Simulation summary

DD-RSH-CAM run on monoclinic AuBr2I2K5 [#8] finished: theoretical E_gap = 4.95 eV
OFR2 run on Sn5Ge2Si3 [Imm2] finished: theoretical E_gap = 0.00 eV
PBEsol run on triclinic Cs3F6Zn [#2] finished: theoretical E_gap = 0.00 eV
GW (G0W0@r²SCAN) run on tetragonal Al2CuLiSe4 [#82] finished: theoretical E_gap = 2.88 eV
HSE12s run on trigonal BCuPt2 [#164], on the lattice of Pt2AgB (remark: doubtful: it relaxed to a cell whose proportions differ from the given one's by over 8%) finished: theoretical E_gap = 0.00 eV
GW (G0W0@HSE06) run on 3C-aluminum nitride, -1.5% uniaxial strain along [111] finished: theoretical E_gap = 5.26 eV [measured: unstrained AlN (zinc blende, F-43m): band gap = 5.34 eV (indirect)]
PBEsol run on orthorhombic ordered In0.5Al0.5P [#25] finished: theoretical E_gap = 1.36 eV [measured: In0.5Al0.5P (alloy, F-43m): smallest direct gap = 2.69 eV (film, 5 K)]
HSE06 run on Pb4STe3 [R-3m] finished: theoretical E_gap = 1.03 eV